First-principles data

* AlSc2Ga2N5 in R-3m: r²SCAN directionally averaged hole effective mass (harmonic mean) 0.659 m_0
* BiInSe3 in P2_1/m: GGA-PBEsol (remark: doubtful) average electronic part of the relative permittivity 13.82, static refractive index n(0) averaged over directions 3.718
* In2Ga3P2As3 in Imm2: MACE-MPA-0 (machine-learned potential) V/N 24.9 Å³ per atom
* Ti2Ag in I4/mmm: HSE12s theoretical bandgap 0.00 eV
* In4PNSb2 in Amm2: HSE wavenumber of the lowest-lying optical phonon at the Brillouin zone centre (negative if imaginary) 36.98 cm^-1
* Hg2Zn2Se3Te in Pm, on the lattice of Cd2Zn2Se3Te: r²SCAN (remark: without LO-TO splitting) highest-frequency Γ mode without LO–TO splitting 209 cm^-1
* BaLaPd2P2 in P-3m1, at 6 GPa: HSE theoretical bandgap 0.00 eV
* CdZn7Se2Te6 in Pmm2, (010) plane strained biaxially by -0.8%: MACE-MPA-0 (machine-learned potential) V/N 28.8 Å³ per atom
* Sc4In3N7 in Immm: HSE theoretical bandgap 2.59 eV
* BaRuAs in P4/nmm, (001) plane strained biaxially by -2%: GGA-PBEsol (remark: without LO-TO splitting) highest-frequency Γ mode without LO–TO splitting 275 cm^-1
* TaNi in Cmcm: GGA-PBEsol DOS near E_F (about ±0.2 eV) 0.854 states/eV per atom, average electron speed at the Fermi level 2.524 10⁵ m/s, shear modulus (VRH average) 68.09 GPa, Hill Young's modulus E_H 186.1 GPa, polycrystalline Poisson's ratio ν (Hill average) 0.366, longitudinal sound speed in the polycrystalline material 4.780 km/s
* K2PbI4 in C2/m: GGA-PBEsol conduction-band effective mass 0.47 m_0
* La2SeSO6Cl2 in Pm: HSE theoretical bandgap 5.59 eV
* RbAgH2Br4 in I222: r²SCAN cell parameter a 6.307 Å, cell length b 8.098 Å, lattice parameter c 8.777 Å, mass per unit volume 3.815 g/cm^3, mean NN distance 2.063 Å
* LaY2NC2 in P-3m1, -2% biaxial strain in the (0001) plane: AM05 DOS near E_F (about ±0.2 eV) 1.083 states/eV per atom, energy difference ΔE with respect to the unstrained lattice 9.770 meV/atom, mean in-plane normal stress in the tension-positive convention -4.959 GPa
* CdSiN2 in I-42d: HSE highest Gamma-point phonon wavenumber of the calculated cell 928.6 cm^-1
* Zr2ZnIn in Pmmm: LAK V/N 21.4 Å³ per atom
* gallium(III) selenide in Imm2, lattice parameters set to Ga2S3 values: HSE theoretical bandgap 1.86 eV [measured: unstrained Ga2Se3 (phase not stated): band gap = 2.0 eV]
* Cd2BaP2 in I4/mmm: HSE mass per unit volume 5.649 g/cm^3, mean NN distance 2.860 Å, cell parameter a 4.269 Å, lattice parameter c 13.68 Å, ⟨d_NN⟩ (Cd site, 4-fold coordination) 2.700 Å
* GaB3As3Sb in P3m1: optB88-vdW formation energy per atom 0.19 eV per atom
* CsErS2 in R-3m: PBEsol+SOC magnetic moment per atom 0.72 μB/atom
* Cs2NaSbSe4 in I-42m: GGA-PBEsol static dielectric constant 8.1
* K2InBiCl6 in R3: GGA-PBEsol static dielectric constant 15.0
* Y5ScWO12 in P1: GGA-PBEsol (remark: doubtful) conduction-band effective mass 3.59 m_0
* In3AlSbP3 in Pmm2: GGA-PBEsol (remark: without LO-TO splitting) highest-frequency Γ mode without LO–TO splitting 391 cm^-1
* Li2MgBr4 in Cmmm: r²SCAN cell parameter a 7.792 Å, cell length b 11.02 Å, lattice parameter c 3.863 Å, mass per unit volume 3.580 g/cm^3, mean NN distance 2.694 Å, average bond length from Br to its 4 closest atoms 2.722 Å [measured: a = 7.779, b = 11.043, c = 3.865 Å (318 K, neutron powder diffraction, on the paper's own axes)]
* PbCd4SeTe4 in I4/mmm, on the lattice of PbSn4SeTe4: GGA-PBEsol DOS near E_F (about ±0.2 eV) 0.402 states/eV per atom
* MgAu2SnTe4 in I-4: GGA-PBEsol (remark: without LO-TO splitting) highest-frequency Γ mode without LO–TO splitting 241 cm^-1
* BaHfP2 in R-3m: LDA V/N 23.1 Å³ per atom
* RbCl2F in P4/mmm: GGA-PBEsol wavenumber of the lowest-lying optical phonon at the Brillouin zone centre (negative if imaginary) 49.62 cm^-1, average electronic part of the relative permittivity 3.186, static refractive index n(0) averaged over directions 1.785, optical birefringence (extraordinary minus ordinary) 0.847
* LuAu4 in I4/mmm, on the lattice of LaAu4: optB86b-vdW DOS near E_F (about ±0.2 eV) 0.416 states/eV per atom
* Zn2SiO4 in Cmmm: MACE-MPA-0 (machine-learned potential) incompressibility 164 GPa